r2SCAN predicts that RhP (rhodium monophosphide) [Pnma] has a mean atomic volume of 13.9 Å^3/atom.
PET-OMat-S (machine-learned potential) gives HgCd$_{4}$S$_{5}$ [R3m] a mean atomic volume of 26.3 Å^3/atom.
PBEsol+D3(BJ) gives ZnTe [F-43m] (-0.8% uniaxial strain along [111]) a mean atomic volume of 26.7 Å^3/atom. Experimentally, unstrained ZnTe (F-43m) has a volume of 28.22 Å³/atom (diffraction).
PBEsol predicts that Cd$_{5}$MgS$_{4}$TeSe [Cm] has a mean atomic volume of 26.4 Å^3/atom.